DFT results

compound  symmetry  system  method  remark  result  expt.
TiFeGa  No. 107  -  GGA-PBEsol  -  elastic constant C$_{12}$ 118.5 GPa; elastic constant C$_{13}$ 137.6 GPa; elastic constant C$_{33}$ 226.1 GPa; elastic constant C$_{44}$ 82.38 GPa; largest on-site spin moment 1.140 μ_B; polycrystalline Poisson's ratio ν (Hill average) 0.311  -
Nb$_8$Mn  No. 139  -  GFN1-xTB (tight binding)  -  compression modulus 99 GPa  -
TaFe$_2$  No. 227  -  HSE06 hybrid DFT  -  compression modulus 168 GPa  -
Cs$_2$KTiF$_6$  No. 225  (111) biaxial strain, ε$_∥$ = -2.25%, ε$_⊥$ = 0  r2SCAN meta-GGA  -  net magnetic moment μ 0.10 μB/atom  -
In$_3$Ga$_4$P$_3$Sb$_4$  No. 160  -  PET-MAD-S 1.6 (machine-learned potential)  -  elastic constant C$_{44}$ 26.40 GPa; polycrystalline Poisson's ratio ν (Hill average) 0.272; empirically predicted hardness H$_V$ 4.268 GPa; polycrystalline longitudinal elastic wave velocity v$_l$ 4.176 km/s; transverse sound velocity v$_t$ of the polycrystalline aggregate 2.337 km/s; Debye temperature from elastic wave velocities 256.3 K  -
Mg$_6$GeO$_8$  No. 225  (001)-plane biaxial strain: +1.6%  r2SCAN+rVV10  -  electron effective mass m* 0.36 m_0  -
Cd3Mg2Se5  Imm2  -  GGA-PBEsol  -  theoretical bandgap 1.20 eV  -
Ru$_8$Ga  No. 139  -  GGA-PBEsol  -  min. optical phonon freq. at Γ (imag. as negative) 133.1 cm^-1  -
YInOSe2  P4/nmm  -  TM  doubtful  electron effective mass m* 0.22 m_0  -
B2 IrAl  Pm-3m  +1.5% biaxial strain in the (111) plane  optB88-vdW  -  strain energy 7.577 meV per atom; average in-plane normal stress (+ tensile, − compressive) 5.599 GPa  -
Pd$_8$SeS  No. 81  uniaxially strained by +1.6% along [100]  SevenNet-l3i5 (machine-learned potential)  -  strain energy 1.229 meV per atom; uniaxial tensile stress (negative in compression) 1.554 GPa  -
HfWO$_4$  No. 113  -  r2SCAN meta-GGA  -  atomic volume 11.9 Å³ per atom  -
In$_3$Al$_2$P$_5$  No. 160  (11$\bar{2}$0)-plane biaxial strain: -1%  optPBE-vdW  -  hole eff. mass (directional harmonic avg.) 0.256 m_0  -
CrPt3  P63/mmc  spins 90° spiral  GGA-PBEsol  doubtful  energy relative to the ferromagnetically initialized state 0.454 meV per Cr atom  -
Al$_4$PAsSb$_2$  No. 121  -  MGGAC  -  theoretical bandgap 1.77 eV  -
CmSi$_2$  No. 141  -  PBEsol+U  -  net magnetic moment μ 2.10 μB/atom  -
Ta$_3$WCo$_8$  No. 160  spin-restricted  r2SCAN meta-GGA  -  atomic volume 12.2 Å³ per atom  -
Ba2MgSeO6  Fm-3m  -  GGA-PBEsol  -  median optical excitation energy 9.008 eV  -
Fe3Co2Pt6Ni  Amm2  -  GGA-PBEsol  -  distance from nickel to the furthest atom in its first coordination sphere 2.684 Å  -
C$_{10}$H$_8$N$_2$S$_2$  No. 14  -  HSE06+D3  -  theoretical E$_g$ (direct) 4.006 eV; hole eff. mass (directional harmonic avg.) 1.319 m_0  -
Sc$_2$GeCl$_2$  No. 166  same cell size and shape as Y$_2$GeCl$_2$  rev-vdW-DF2  -  electron effective mass m* 0.63 m_0  -
D019 V$_3$Sn  -  -  r2SCAN meta-GGA  -  theoretical bandgap 0.00 eV  V3Sn (Pm-3n): band gap 0 eV (a metal, no gap)
ZrMoSn$_2$S$_8$  No. 12  uniaxially strained by +1.2% along [100]  PET-MAD-S 1.6 (machine-learned potential)  -  strain energy 0.764 meV per atom; uniaxial tensile stress (negative in compression) 0.879 GPa  -
TiV$_4$Mo  No. 216  -  vdW-DF2  -  atomic volume 15.3 Å³ per atom  -